When SiGe (R-3m) (at the lattice parameters of SiSn) is calculated with PET-MAD-S 1.6 (machine-learned potential), the bulk modulus is 23 GPa.

When the sodium bismuth hydride NaBiH$_6$ (R-3) (biaxial ε$_∥$ = +1.5%, (0001) plane) is calculated with DFT-PBEsol (remark: doubtful), the electronic DOS in a window of about ±0.2 eV centered on the Fermi energy is 0.073 states/eV per atom.

When CuTiO2 (R3m) is calculated with DFT-PBEsol, the formation enthalpy is -1.77 eV/atom.

We ran DFT (r2SCAN) on CsCl-type RuSi (Pm-3m) (under 12 GPa pressure) and found that its average volume per atom is 11.9 Å³/atom.

When GeSiC$_2$ (P-6m2) (under 8 GPa pressure) is calculated with GLLB-SC, the computed band gap is 2.21 eV.

When the indium scandium nitride In$_3$ScN$_4$ (R3m) is calculated with DFT (r2SCAN), the computed smallest valence-to-conduction band gap at the same k-point is 0.713 eV.

When Cs (Im-3m) is calculated with DFT-PBE, the electronic DOS in a window of about ±0.2 eV centered on the Fermi energy is 1.276 states/eV per atom and the ⟨v$_F$⟩ is 5.470 10⁵ m/s.

We ran vdW-DF2 on an ultrathin sheet of gallium selenide GaSe (in-plane ε$_{xx}$ = ε$_{yy}$ = +0.75%) and found that its computed band gap is 1.00 eV.

When the Mo-Co-Cu compound MoCoCu$_2$ (Amm2) (uniaxial ε_[100] = +3%, ε$_⊥$ = 0) is calculated with DFT-PBE, the electronic DOS in a window of about ±0.2 eV centered on the Fermi energy is 0.852 states/eV per atom, the electron spin polarization in an energy window around E$_F$ is -23.60 %, the largest single-site spin moment (m$_{max}$) is 0.630 Bohr magnetons, the energy difference ΔE with respect to the unstrained lattice is 10.08 meV per atom and the uniaxial stress (+ tensile, − compressive) is 8.534 GPa.

Experiment gives AgGd (Pm-3m) a volume of 24.76 Å³/atom (diffraction). When B2 AgGd (Pm-3m) is calculated with DFT (LDA), the average volume per atom is 22.7 Å³/atom.

We ran MACE-MPA-0 (machine-learned potential) on the scandium gallium aluminum nitride ScGa$_2$Al$_3$N$_6$ (P3m1) and found that its elastic tensor component C$_{44}$ is 55.87 GPa.

When the Pt-Al compound Pt$_2$Al$_3$ (P-3m1) (under 16 GPa pressure) is calculated with DFT-PBE, the c-axis resistivity–mean free path product is 26.66 10⁻¹⁶ Ω m².

We ran DFT (r2SCAN) on bcc Cr and found that its electronic DOS in a window of about ±0.2 eV centered on the Fermi energy is 0.610 states/eV per atom, its ⟨v$_F$⟩ is 5.675 10⁵ m/s, its Drude plasma energy ħω_p averaged over directions is 7.223 eV and its ρ$_{0λ}$ averaged over transport directions is 6.092 10⁻¹⁶ Ω m².

We ran HSEsol on an ultrathin sheet of tungsten selenide WSe$_2$ and found that its IP is 5.58 eV.

When the lanthanum scandium selenide LaScSe$_3$ (P3m1) is calculated with DFT-PBE, the m$_e$* is 1.69 mₑ.

When LaAuAl3 (I4mm) at ambient pressure is measured, a = 4.366 Å (295 K). When the La-Au-Al compound LaAuAl$_3$ (I4mm) (under 6 GPa pressure) is calculated with DFT-PBEsol, the a is 4.249 Å, the c-axis length is 10.69 Å, the crystal density is 7.172 g/cm³, the mean nearest-neighbour distance is 2.613 Å, the distance from lanthanum to the closest atom in its first coordination shell is 3.165 Å and the largest La–ligand distance in the first coordination shell is 3.896 Å.

Measurements on TiN (Fm-3m) find a C44 of 163 GPa (cubic). When rock-salt TiN (Fm-3m) is calculated with DFT-PBEsol, the elastic tensor component C$_{44}$ is 170.0 GPa.

When the aluminum zirconium carbide Al$_4$ZrC$_4$ (P-3m1) (under 16 GPa pressure) is calculated with DFT-PBEsol, the electronic DOS in a window of about ±0.4 eV centered on the Fermi energy is 0.117 states/eV per atom.

Measurements on Nd2SbO2 (I4/mmm) find a = 3.965 Å (single crystal, 293 K, single-crystal X-ray diffraction). We ran DFT-PBE on Nd$_2$SbO$_2$ (I4/mmm) and found that its a is 3.966 Å, its c-axis length is 13.71 Å, its crystal density is 6.811 g/cm³, its mean nearest-neighbour distance is 2.565 Å, its distance from neodymium to the closest atom in its first coordination shell is 2.307 Å and its largest Nd–ligand distance in the first coordination shell is 2.307 Å.

When MnZnTe2 (P-3m1) is calculated with DFT-PBEsol, the a is 4.025 Å, the crystal density is 6.906 g/cm³, the mean nearest-neighbour distance is 2.818 Å and the d$_{min}$(Zn–any atom) is 2.843 Å.

When Li2Sr2CTe (Pmn21) is calculated with GLLB-SC, the computed smallest valence-to-conduction band gap at the same k-point is 1.740 eV.

When a sheet of VSeTe is calculated with DFT-PBE, the mean nearest-neighbour distance is 2.574 Å, the thickness between the outermost atoms is 3.532 Å, the a is 3.471 Å, the cell parameter along the b axis is 6.001 Å and the mean V-site bond distance (CN = 6) is 2.614 Å.

When GaBPAs (R3m) is calculated with DFT (r2SCAN), the computed smallest valence-to-conduction band gap at the same k-point is 1.447 eV.

We ran DFT-PBEsol on GaAlAsSb (P3m1) (strained +5.4% in shear between [1-100] and [0001]) and found that its mean nearest-neighbour distance is 2.517 Å, its distance from antimony to the closest atom in its first coordination shell is 2.599 Å and its largest Sb–ligand distance in the first coordination shell is 2.648 Å.

When the sodium zinc oxide Na$_2$Zn$_2$O$_3$ (P4$_3$2$_1$2) (biaxial ε$_∥$ = +1%, (100) plane) is calculated with DFT-PBEsol, the direction-averaged hole mass m$_h$ (harmonic mean) is 0.871 mₑ, the energy difference ΔE with respect to the unstrained lattice is 0.779 meV per atom and the mean biaxial stress (tension positive) is 1.116 GPa.

We ran DFT-PBEsol on Ca2Zr2Ni3O8 (I4/mmm) and found that its computed band gap is 0.00 eV.

We ran DFT-PBE on cubic antiperovskite Na$_3$OI and found that its average volume per atom is 21.3 Å³/atom.

We ran DFT-PBE on the tantalum niobium selenide TaNb$_3$Se$_8$ (P2/m) (uniaxial strain ∥ [100]: -1.5%) and found that its electronic DOS in a window of about ±0.4 eV centered on the Fermi energy is 0.648 states/eV per atom.

When Ru (A3, P63/mmc) is measured, the Debye temperature is 580 K. When Ru (P63/mmc) is measured, the longitudinal speed of sound is 6.75 km/s (single crystal). When Ru (hcp, P63/mmc) is measured, the Poisson's ratio is 0.25 (298 K, annealed) and the transverse speed of sound is 3740 m/s. When Ru (Fm-3m) is calculated with DFT (LDA), the elastic tensor component C$_{44}$ is 284.5 GPa, the Poisson's ratio (Voigt–Reuss–Hill average) is 0.248, the polycrystalline P-wave velocity is 7.102 km/s, the transverse sound velocity v$_t$ of the polycrystalline aggregate is 4.110 km/s and the Debye temperature from elastic wave velocities is 576.5 K.

We ran RPBE+D3 on Ba$_3$O$_2$Te (I4/mmm) and found that its computed smallest valence-to-conduction band gap at the same k-point is 1.491 eV.

We ran DFT (LDA) on PbGeSi$_{10}$ (Cm) (remark: doubtful: it includes the strain energy of another functional's geometry) and found that its formation enthalpy is 0.11 eV/atom.

We ran DFT-PBEsol on the potassium lanthanum tin selenide KLaSn$_2$Se$_6$ (P4/mmm) and found that its crystal density is 5.151 g/cm³, its mean nearest-neighbour distance is 2.841 Å, its a is 5.123 Å, its c-axis length is 10.92 Å and its mean Se-site bond distance (CN = 2) is 2.714 Å.